DFT results

formula  space group  case  method  result  measured
InPS4  I222  -  evGW0@r2SCAN  computed bandgap 3.94 eV  InPS4 (I-4): band gap 3.44 eV
AlInPSb  Pmm2, no. 25  on the lattice of InGaPSb  MGGAC  computed direct gap E_g,dir 1.210 eV  -
NaAgIn2S4  I-4  -  MACE-MPA-0+D3(BJ) (machine-learned potential)  ΔE_f -0.71 eV/atom  -
BaSrZn₂SiGa  P3m1, no. 156  on the lattice of BaSrZn2SiSn  r²SCAN  bulk resistivity at room temperature 76.1 micro-ohm cm  -
HfPt2  I4/mmm  -  BLYP  cell volume per atom 18.4 Å^3/atom  -
Zn₂Cd₂SSe₃  P3m1, no. 156  -  PET-OMAD-S (machine-learned potential)  G_VRH 19.99 GPa; polycrystalline Young's modulus (Hill) 53.76 GPa; C11 82.93 GPa; C12 44.86 GPa; C13 39.14 GPa; C33 108.2 GPa  -
GaSiO₃  P-31m, no. 162  -  GGA-PBEsol  CBM effective mass 0.37 m₀  -
SnZn₂Mg₂SiO₈  C2/m, no. 12  -  GGA-PBEsol  lowest q = 0 optical phonon frequency ν_opt (minus sign if imaginary) 137.0 1/cm  -
diamond cubic tin  -  -2% uniaxial strain along [110]  GGA-PBEsol  cell volume per atom 34.5 Å^3/atom  unstrained Sn (Fd-3m): volume 34.19 Å³/atom (diffraction)
RhKTe₂  P-3m1, no. 164  -  r²SCAN  ΔE_f -0.75 eV/atom  -
Pd₂PtMg  P4/mmm, no. 123  -1% biaxial strain in the (001) plane  HSE12s  cell volume per atom 15.1 Å^3/atom  -
Al₄CO₄ (aluminum tetraoxycarbide)  Cmc2₁, no. 36  +1% biaxial strain in the (001) plane  LDA  cell volume per atom 12.2 Å^3/atom  unstrained Al4CO4 (Cmc21): volume 12.46 Å³/atom (diffraction)